[PET-OMat-S (machine-learned potential)] fct PtFe, under 3 GPa pressure: cell volume per atom = 14 A^3/atom [measured: PtFe (P4/mmm) at ambient pressure: volume = 13.70 Å³/atom (diffraction)]